Computed values

| Formula | Symmetry | System | Functional | Remark | Result | expt. |
|---|---|---|---|---|---|---|
| sodium zinc orthosilicate (010) | Pc | - | G₀W₀@r2SCAN, with the vacuum from r2SCAN | - | electron affinity χ at the G_0W_0 level 1.30 eV; G₀W₀ ionization energy (IE) of the lowest-energy facet 7.81 eV | - |
| HfSiS | P4/nmm | - | r2SCAN+rVV10 | - | mean atomic volume 16.5 Å3/atom | volume = 16.52 Å³/atom (diffraction) |
| NiAsS | P213 | (100) surface | RPBE | - | DFT-RPBE adsorption energy E_ad of molecularly adsorbed NH₃ -0.13 eV | - |
| Tm2(CN2)3 | C2/m | - | r2SCAN+rVV10 | - | theoretical density 5.76 g/cm³; ΔE vs. competing phases -181 meV per atom | - |
| GeLiY | P6̄2m | - | DFT-PBEsol | - | bulk elastic modulus 64 GPa | - |
| CaCu3Ti4O12 | Im-3 | double counting: following, kelvin: 600 | r2SCAN+DMFT at 600 K | - | relative DMFT spectral weight of the magnetic ions at the poorer gap edge (taken as 0 for no gap or a gap set by a wide band) 39 % | - |
| Ca₂₃MgO₃₂Ti₄ | Cmmm | - | r2SCANh | - | mean atomic volume 13.7 Å3/atom | - |
| LiGe3AsTe5 | R3m | - | r2SCAN+rVV10 | - | magnetic moment 0.00 μB per atom | - |
| Cl₅CuK₂ (010) | Pnma | - | r2SCAN+rVV10 | - | surface energy per unit area 0.25 J m-2 | - |
| Cs₂GeO₁₂Te₃ (213̄1) | R3̄m | - | DFT-r2SCAN | may be polar | surface energy per unit area 1.11 J m-2 | - |
| Sr3Cu2O5 | Immm | - | DFT-r2SCAN | - | modulus of rigidity (G) 65 GPa; elastic modulus (E) 163 GPa | - |
| HSb₂Zr₂ | P4̄m2 | - | DFT-r2SCAN | - | mean atomic volume 19.3 Å3/atom | - |